| compound | space group | case | method | calculated direct band gap [eV] | experimental value |
|---|---|---|---|---|---|
| cubic O$_{3}$SnZr | Pm-3m | started as Pm-3m | r2SCANh | 2.698 | - |
| molybdenum disulfide (MoS$_{2}$) | - | two-dimensional structure, +0.8% uniaxial strain in its plane, at right angles to a shortest lattice vector | GFN1-xTB (tight binding) | 1.378 | - |
| Zn2SeTe | P3m1 | +3% uniaxial strain along [0001] | LDA | 0.303 | unstrained ZnSe0.5Te0.5 (alloy, F-43m): band gap 2.12 eV |
| monoclinic AlInN$_{5}$Sc$_{3}$ | Cm | - | r2SCAN+rVV10 | 1.805 | - |
| GeBiSbTe4 | - | freestanding sheet | HSE | 1.308 | - |
| orthorhombic strontium chloride (SrCl$_{2}$) | Pnnm | - | rSCAN | 5.991 | SrCl2 (Fm-3m): band gap 7.5 eV (Cl K and L2) |
| calcite-type AlBO3 | R-3c | - | r²SCAN | 6.862 | - |
| triclinic AlGa$_{4}$In$_{2}$ScSe$_{12}$ | P1 | - | HSEsol | 1.466 | - |
| paraelectric lithium niobate | R-3c | -1% biaxial strain in the (0001) plane | AM05 | 2.548 | unstrained LiNbO3 (R3c): smallest direct gap 4.3 eV (single crystal, 298 K, direct transition) |
| Li6SiMoO8 | Pm | -1.5% biaxial strain in the (001) plane | PBE0@PBE | 5.396 | - |
| orthorhombic AlGaPSb | I2$_{1}$2$_{1}$2$_{1}$ | - | GGA-PBE | 0.417 | - |
| cotunnite (lead chloride) | - | -0.8% uniaxial strain along [100] | r²SCAN | 4.450 | unstrained PbCl2 (orthorhombic, Pnma): band gap 4.86 eV (5 K, from n=1 and n=2 excitons, assumed hydrogenic, exciton series) |
| rhombohedral AgS$_{2}$Sc | R3m | +3% shear strain between [0001] and [11-20] | GGA-PBE | 1.885 | - |
| cubic thallium lead iodide (TlPbI$_{3}$) | Pm-3m | - | SCAN | 1.472 | TlPbI3 (Cmcm): band gap 2.3 eV |
| α-beryllium bromide | - | -3% uniaxial strain along [001] | r2SCAN+D3(BJ) | 6.111 | - |
| monoclinic InN$_{6}$Sc$_{5}$ | C2/m | - | HSE | 2.335 | - |